{"formula": "trigonal Ti-Ta-Hf-Ru compound TiTaHfRu3", "sg": "P3m1", "xc": "PBEsol", "electronic density of states near the Fermi level (within about 0.2 eV) [states/eV per atom]": 0.636, "Voigt–Reuss–Hill shear modulus [GPa]": 95.36, "VRH Young's modulus [GPa]": 252.5, "C11 [GPa]": 363.7, "C12 [GPa]": 173.3, "C13 [GPa]": 180.3}
{"formula": "hexagonal Ti3C2P", "sg": "P63/mmc", "xc": "PBEsol", "C33 [GPa]": 386.9, "C44 [GPa]": 194.8, "ν (Hill average)": 0.251, "aggregate compressional wave velocity VP [km s⁻¹]": 9.041, "polycrystalline transverse sound velocity [km s⁻¹]": 5.211, "elastic Debye temperature θD [K]": 764.5}
{"formula": "Ge2SSeTe2", "sg": "Imm2", "xc": "PBEsol", "cell volume per atom [Å³/atom]": 24}
{"formula": "InAlPAs", "sg": "Pmm2", "case": "+1.5% uniaxial strain along [001], other dimensions held", "xc": "HSE06", "mean nearest-neighbour (NN) spacing [Å]": 2.494, "shortest As–neighbor distance in the first coordination shell [Å]": 2.476, "longest As bond length in the first coordination shell [Å]": 2.621}
{"formula": "trigonal Ag3Te2 (silver telluride)", "sg": "P-3m1", "xc": "LDA", "theoretical E_gap [eV]": 0.0}
{"formula": "Ta5ZrC3", "sg": "P3m1", "xc": "r2SCAN+D3(BJ)-ATM", "electronic density of states near the Fermi level (within about 0.2 eV) [states/eV per atom]": 0.390}
{"formula": "α-Ta2C", "sg": "P-3m1", "xc": "SG4", "formation energy from the elements [eV/atom]": -0.7, "expt.": "formation enthalpy -48.5 kcal/mol, or -0.701 eV/atom (298 K)"}
{"formula": "MgZn2SeTe2", "sg": "P3m1", "xc": "PET-MAD-S 1.6 (machine-learned potential)", "Voigt–Reuss–Hill shear modulus [GPa]": 19.89, "VRH Young's modulus [GPa]": 51.93, "C11 [GPa]": 75.25, "C12 [GPa]": 28.67, "C13 [GPa]": 26.37, "C33 [GPa]": 87.74}
{"formula": "tetragonal Cs2WO4 (cesium tungsten oxide)", "sg": "I-42m", "xc": "rMGGAC", "theoretical E_gap [eV]": 5.3}
{"formula": "tetragonal Sc4P3Se", "sg": "I4/mmm", "xc": "SevenNet-0 (machine-learned potential)", "remark": "without LO-TO splitting", "maximum zone-center phonon frequency (no LO-TO splitting) [1/cm]": 293}
{"formula": "tetragonal YLuNi2Sb2 (yttrium lutetium nickel antimonide)", "sg": "P-4m2", "case": "superlattice period 1 + 1", "xc": "r2SCAN", "theoretical E_gap [eV]": 0.3}
{"formula": "orthorhombic BaAu2TiTe4 (barium gold titanium telluride)", "sg": "I222", "xc": "r2SCAN", "cell volume per atom [Å³/atom]": 34}
{"formula": "rhombohedral LuSc3O6 (lutetium scandium oxide)", "sg": "R3", "case": "keeping the LaSc3O6 lattice", "xc": "HLE16", "average electronic part of the relative permittivity": 4.339, "static refractive index n(0) averaged over directions": 2.083, "double refraction (ne − no)": -0.091}
{"formula": "cubic Sc-Zr-Ru-Pt compound ScZrRuPt", "sg": "F-43m", "case": "+2% equibiaxial strain in (001), other strain components zero", "xc": "PBEsol", "electronic density of states near the Fermi level (within about 0.2 eV) [states/eV per atom]": 0.735, "average vF [10⁵ m/s]": 4.428, "elastic strain energy [meV/atom]": 13.91, "mean in-plane stress (negative in compression) [GPa]": 6.245}
{"formula": "monoclinic Ca3AlGa2Si2NbO14", "sg": "C2", "case": "uniaxial [100] strain of +1%, laterally clamped", "xc": "PBEsol", "static dielectric constant ε0": 27}
{"formula": "hexagonal SrCaNBr", "sg": "P63mc", "xc": "r2SCAN", "cell volume per atom [Å³/atom]": 22}
{"formula": "tetragonal SiGe7", "sg": "P-4m2", "case": "at 8 gigapascals", "xc": "PBEsol", "remark": "without LO-TO splitting", "maximum zone-center phonon frequency (no LO-TO splitting) [1/cm]": 429}
{"formula": "tetragonal Ba-Ca-Au compound Ba2CaAu", "sg": "P4/mmm", "xc": "r2SCAN", "cell volume per atom [Å³/atom]": 43}
{"formula": "2H-GaP", "xc": "GFN1-xTB (tight binding)", "cell volume per atom [Å³/atom]": 23, "expt.": "GaP (F-43m): volume 20.24 Å³/atom (diffraction)"}
{"formula": "monoclinic AgCdI3 (silver cadmium iodide)", "sg": "C2/m", "xc": "N12-SX", "theoretical E_gap [eV]": 2.4}
{"formula": "tetragonal W-Ru-Co compound WRu2Co", "sg": "P4/mmm", "xc": "PET-OMat-S (machine-learned potential)", "cell volume per atom [Å³/atom]": 13}
{"formula": "Mg2LaYNi4Ga4", "sg": "C2/m", "xc": "PET-OMat-S (machine-learned potential)", "polycrystalline transverse sound velocity [km s⁻¹]": 2.377, "elastic Debye temperature θD [K]": 304.9}
{"formula": "AlHfZn", "sg": "I4mm", "xc": "r2SCAN", "cell volume per atom [Å³/atom]": 17}
{"formula": "cubic Mn-W-V compound MnWV4", "sg": "F-43m", "xc": "LDA+SOC", "electronic density of states near the Fermi level (within about 0.2 eV) [states/eV per atom]": 0.984, "largest on-site spin moment [Bohr magnetons]": 2.224, "magnitude of the largest atomic orbital magnetic moment [Bohr magnetons]": 0.038}